Calculated properties

PBE run on cubic Laves phase Fe2Lu finished: site-resolved spin magnetic moment of Lu = 0.26 μ_B, site-resolved spin magnetic moment of Fe = 1.82 μ_B [experiment: ordered moment = 1.69 μB (polycrystal, for Fe, 4.2 K, 57Fe spin-echo NMR)]